Calculations on PtNiTe2 (R3m) (+2.25% biaxial strain in the (0001) plane) with PBE+D3(BJ) yield a strain component in the direction normal to (0001) of -2.578 %.
With HSE06@PBE, we obtain for Ga₂AlSb₃ (I-4m2) ((001) plane strained biaxially by -3%, remaining dimensions unchanged) a computed minimum vertical band gap of 1.451 eV.
Calculations on Pb₆S₅Se (P-3m1) (+1.5% (0001) biaxial strain) with r²SCAN yield a reciprocal of the direction-averaged inverse hole effective mass of 0.165 m0.
Calculations on Ga2TeSe (R3m) (-0.5% biaxial strain in the (0001) plane) with HSE06@PBE (remark: doubtful: the step to a band edge, which was taken from another method's bands, may not hold here) yield a computed minimum vertical band gap of 0.761 eV. As measured, GaTe0.5Se0.5 (alloy, monoclinic, C2/m) has a band gap of 1.8 eV (nanostructure, photoluminescence).
Calculations on zinc-blende CdSe (+2.25% shear, axes [001] and [110]) with PBEsol yield a computed minimum vertical band gap of 0.425 eV. As measured, unstrained CdSe (zincblende, F-43m) has a band gap of 1.7 eV (300 K).
Calculations on Pb₃SSe₂ (Immm) with PBE0 yield a computed minimum vertical band gap of 1.294 eV.
Calculations on LaAlGe (I4₁md) with vdW-DF-cx yield a volume per atom of 23 Å³ per atom. In the lab, it shows a volume of 23.23 Å³/atom (diffraction).
With PBEsol, we obtain for a 2D sheet of Hf₃SnSe₂S₆ (in-plane strain: +3%, biaxial) an average nearest-neighbor distance of 2.585 Å, a separation of the outermost nuclei along the surface normal of 3.189 Å, a shortest bond length from Hf to its first coordination sphere of 2.553 Å and a largest Hf–ligand distance in the first coordination shell of 2.699 Å.
Calculations on Pb2MgS2Se (P-3m1) (+1% biaxial strain in the (0001) plane) with PBEsol yield a strain energy per atom of 1.187 meV/atom and a half-trace of the in-plane stress tensor (compression negative) of 0.876 GPa.
With LDA, we obtain for ordered Ge₁.₅Si₁.₅N₄ (Pm) (-1.5% (001) biaxial strain) a reciprocal of the direction-averaged inverse hole effective mass of 1.243 m0.
Calculations on LiInAuSn (F-43m) with LDA yield a formation enthalpy of -0.3 eV per atom.
With r²SCAN, we obtain for PtSi (P6₃/mmc) a ρ of 11.70 g/cm3, an average nearest-neighbor distance of 2.522 Å, a cell parameter a of 3.717 Å, a cell parameter along the c axis of 5.294 Å and a smallest separation between any platinum atom and another atom of 2.522 Å. Experiment gives PtSi (Pnma) a density of 12.4 g/cm³ (300 K).
Calculations on AlSi₂NbO₈ (I-4m2) with PET-OMat-S (machine-learned potential) yield a volume per atom of 10 Å³ per atom.
With PBE, we obtain for Hf₂CoPt₃Si₄ (C222) a volume per atom of 15 Å³ per atom.
Calculations on VHfCN (R3m) with MACE-MPA-0 (machine-learned potential) yield a Hill shear modulus of 133.0 GPa, an isotropic Young's modulus in the Voigt–Reuss–Hill (VRH) scheme of 337.9 GPa, a stiffness matrix element C11 of 420.9 GPa, a stiffness matrix element C12 of 149.8 GPa, a stiffness matrix element C13 of 153.8 GPa and a stiffness matrix element C33 of 448.1 GPa.
With rev-vdW-DF2, we obtain for SnGe3Se2Te2 (Pm) (-1% biaxial strain in the (001) plane) a computed E_gap of 0.1 eV.
Calculations on HfWO5 (Pmn21) (-2% biaxial strain in the (010) plane) with PBE (remark: doubtful) yield a reciprocal of the direction-averaged inverse hole effective mass of 1.439 m0.
Calculations on ZnO (+1.6% axial strain along [1-100] at fixed cross-section) with PBE+U yield a computed minimum vertical band gap of 1.397 eV. Experiment gives unstrained ZnO (P63mc) a band gap of 3.2 eV (bulk).
Calculations on MoRu (P-6m2) with r²SCAN (remark: without LO-TO splitting) yield a highest Γ-point phonon frequency of 138 1/cm.
Calculations on ordered Hf₀.₅Zr₀.₂₅Ti₀.₂₅N (R3m) with PBE yield a N(E) within ~0.2 eV of EF of 0.317 states/eV per atom.
With PBE+D3(BJ), we obtain for In3Al2P5 (R3m) (+2.4% uniaxial strain along [0001], other dimensions held) a computed E_gap of 1.0 eV. Measurements on In3Al2P5 (alloy, P63mc) find a band gap of 2.23 eV (nanostructure, 300 K, photoluminescence).
Calculations on antifluorite Mg₂Sn (Fm-3m) with PET-OMAD-S (machine-learned potential) yield a volume per atom of 25 Å³ per atom. When it is measured, the volume is 25.80 Å³/atom (diffraction).
With rSCAN, we obtain for tetragonal LiInO₂ (at 10 GPa) a computed E_gap of 2.9 eV. Experiment gives LiInO2 (tetragonal, I41/amd) at ambient pressure a band gap of 4.0 eV (powder, UV-vis diffuse reflectance).
Calculations on CoFeF₅ (P2₁/c) with PBE+U yield a cell parameter a of 5.303 Å, a b of 9.880 Å, a cell parameter along the c axis of 7.655 Å and a ∠(a, c) of the conventional cell of 107.3 °.
With PBEsol, we obtain for LiAuS₂ (Pnnm) a me* of 0.80 m0.
With PBEsol, we obtain for ordered Ge₀.₇₅Sn₀.₂₅ (R3m) a formation enthalpy of 0.0 eV per atom.
With HSE06, we obtain for greenockite (CdS) (-0.8% (0001) biaxial strain) a computed E_gap of 1.9 eV. When unstrained CdS (greenockite, P63mc) is measured, the band gap is 2.4 eV.
With LDA, we obtain for SbNbP₂I₂ (P-6m2) a volume per atom of 23 Å³ per atom.
Calculations on AgY3S3TeSe (P-6) with PBE (remark: doubtful: it includes the strain energy of another functional's geometry) yield a formation enthalpy of -1.2 eV per atom.
With PET-OMat-S (machine-learned potential), we obtain for ordered In₀.₈₇₅Al₀.₁₂₅P₀.₃₇₅Sb₀.₆₂₅ (P3m1) (remark: without LO-TO splitting) a highest Γ-point phonon frequency of 395 1/cm.
Calculations on PtSTe (Cm) (+1.5% uniaxial strain along [010]) with LDA yield a N(E) within ~0.4 eV of EF of 0.309 states/eV per atom.
Calculations on Co₃Cu (Cmmm) with WC (remark: doubtful) yield a Fermi velocity averaged over the Fermi surface of 2.759 10⁵ m/s.